Computed values

1. Ni₂CuSn (#156), -3% equibiaxial strain in (0001): DFT-LDA theoretical energy gap 0.00 eV
2. BiSb₃S₆, isolated sheet: DFT-LDA E_vac − E_VBM 6.08 eV
3. LaHfNO2 (Pmma), on the lattice of LaTiNO2: DFT (PBE) theoretical minimum direct band gap 1.320 eV; vs expt.: unstrained LaHfNO2 (Pnma): band gap 3.35 eV
4. La₂CrC₄ (#72): DFT (PBE) average volume per atom 15.4 Å3/atom
5. ZrTi2CrC4 (C2/m): DFT (PBEsol) average volume per atom 10.2 Å3/atom
6. HfSnS₄ (#10), +3% biaxial strain in (100), no Poisson relaxation: PBE+D3(BJ) (remark: without LO-TO splitting) highest Γ-point phonon frequency 308 cm^-1
7. Sc₂GaAlO₆ (#146), using the In₂GaAlO₆ cell parameters: SevenNet-0+D3(BJ) (machine-learned potential) c44 70.05 GPa, Poisson's ratio (Hill) 0.288, isotropic aggregate VP 7.867 km s⁻¹, transverse elastic wave velocity in the polycrystal 4.294 km s⁻¹, Debye temperature from elastic constants 639.9 K
8. SiO₂ (#1): DFT-LDA theoretical minimum direct band gap 6.889 eV; vs expt.: SiO2 (P42/mnm): optical gap 8.75 eV (single crystal, 290 K, optical absorption threshold)
9. Ti₂CN (#164): r2SCAN+rVV10 D(E) averaged from about 0.2 eV below to about 0.2 eV above EF 0.372 states/eV per atom, average band velocity magnitude at EF 4.181 10⁵ m/s
10. K₂VCS (#187): DFT-LDA theoretical energy gap 0.00 eV
11. Cu₄NCl (#215): PBE+U effective mass of electrons 0.44 m_e
12. Mn₅Si₃ (#193), -3% equibiaxial strain in (0001): DFT (PBEsol) D(E) averaged from about 0.4 eV below to about 0.4 eV above EF 1.168 states/eV per atom, strain-induced change in total energy 34.56 meV atom⁻¹, ⟨σ∥⟩ (tension positive) -16.87 GPa
13. Sn2S3Se, sheet: DFT (PBEsol) (remark: doubtful) EA 5.02 eV
14. CsVBr₃ (#194): DFT-LDA (remark: not the ground state) largest single-site spin moment (m_max) 1.909 Bohr magnetons; vs expt.: ordered moment 1.87 μB (CsNiCl3 type, for V, neutron diffraction)
15. Pb₅S₂Se₂Te (#119): DFT (PBE) hole eff. mass (directional harmonic avg.) 0.522 m_e
16. Ni₂SSe (#115): DFT-LDA D(E) averaged from about 0.4 eV below to about 0.4 eV above EF 1.032 states/eV per atom
17. Ga₂CO (#187), using the Al₂CO cell parameters: DFT-LDA mean nearest-neighbour distance 1.973 Å, mean bond length between the Ga site and its 5 nearest neighbours 1.989 Å
18. CaCdGe (P-62m): DFT (PBEsol) average volume per atom 22.4 Å3/atom
19. MnFePdNi (#99): SevenNet-0 (machine-learned potential) (remark: without LO-TO splitting) highest Γ-point phonon frequency 303 cm^-1
20. Ge₂SbGaTe₅ (#156), +1% equibiaxial strain in (0001): rev-vdW-DF2 (remark: doubtful) D(E) averaged from about 0.2 eV below to about 0.2 eV above EF 0.279 states/eV per atom
21. Hg2SSe (P3m1): r2SCAN meta-GGA (remark: doubtful) heat of formation -0.21 eV atom⁻¹
22. FeSi-type RuSi, +1.5% equibiaxial strain in (001): DFT-LDA strain-induced change in total energy 5.771 meV atom⁻¹, ⟨σ∥⟩ (tension positive) 4.744 GPa
23. Zn₃S₂Se (#156): DFT (PBEsol) lattice constant a 3.854 Å, lattice constant c 18.93 Å, density 4.625 g/cm^3, mean nearest-neighbour distance 2.339 Å
24. GdB₃C₃ (#160): PET-OMat-S (machine-learned potential) bulk modulus B 142 GPa
25. Ga₇AlP₂As₆ (#146): PET-OMat-S+D3(BJ) (machine-learned potential) bulk modulus B 69 GPa
26. Hf₄Zr₃Mn (#25), sheared by +3.38% between the [001] and [010] axes: DFT-LDA D(E) averaged from about 0.2 eV below to about 0.2 eV above EF 1.073 states/eV per atom, spin polarisation near the Fermi level 4.19 %, largest single-site spin moment (m_max) 3.069 Bohr magnetons
27. Mg₃As₂ (#224), using the Mg₃P₂ cell parameters: DFT (PBE) mean nearest-neighbour distance 2.607 Å, mean bond length between the As site and its 6 nearest neighbours 2.607 Å
28. IrCo4Al7 (Pmmm), -0.5% biaxial strain in the (001) plane: PET-OMat-S (machine-learned potential) average volume per atom 14.8 Å3/atom
29. WMo₂ (#164), using the NbMo₂ cell parameters: DFT (PBE) D(E) averaged from about 0.2 eV below to about 0.2 eV above EF 0.574 states/eV per atom
30. CdSnSbCl (#38): DFT-LDA D(E) averaged from about 0.2 eV below to about 0.2 eV above EF 0.309 states/eV per atom, average band velocity magnitude at EF 7.215 10⁵ m/s
31. In₂PAs (#5): HSE06 hybrid DFT theoretical energy gap 0.67 eV
32. wurtzite ZnO (#186), +0.5% axial strain in the [112̄0] direction: DFT (PBEsol) lowest optical phonon frequency at Γ (imaginary shown as negative) 94.73 cm^-1